First-principles data

Cs2Sb (Pnma) by r2SCAN-L => formation energy per atom -0.55 eV/atom
Ca4GdO(BO3)3 (gadolinium calcium oxyborate) (Cm) by LDA => formation energy per atom -3.31 eV/atom
Ba(N3)2 (barium azide) (P21/m) by LDA => formation energy per atom -0.47 eV/atom; vs measured: formation enthalpy = -22.3 kJ/mol (298.15 K)
CsCl-type TmZn by PBE => formation energy per atom -0.35 eV/atom
Ba2BiFeS5 (Pnma) by BLYP => formation energy per atom -1.26 eV/atom
langasite-type STGS by LDA => formation energy per atom -3.00 eV/atom
B20 cobalt monosilicide by r2SCAN => formation energy per atom -0.48 eV/atom; vs measured: formation enthalpy = -24 kcal/mol (FeSi type)
B2 MgAg by r2SCAN+rVV10 => formation energy per atom -0.20 eV/atom; vs measured: formation enthalpy = -36.9 kJ/mol (at 273 K, by solution calorimetry)
Zr5Ge3 (P63/mcm) by BEEF-vdW => formation energy per atom -0.78 eV/atom
RbPb2Br5 (I4/mcm) by vdW-DF3-opt2 => formation energy per atom -1.18 eV/atom
pyrite-type NiSe2 (Pa-3) by optB86b-vdW => formation energy per atom -0.27 eV/atom; vs measured: formation enthalpy = -109 kJ/mol (give or take 0.044, at 298 K)
CuSO4·5H2O (P-1) by rVV10 => formation energy per atom -1.09 eV/atom; vs measured: formation enthalpy = -2279.7 kJ/mol for CuSO4(H2O)5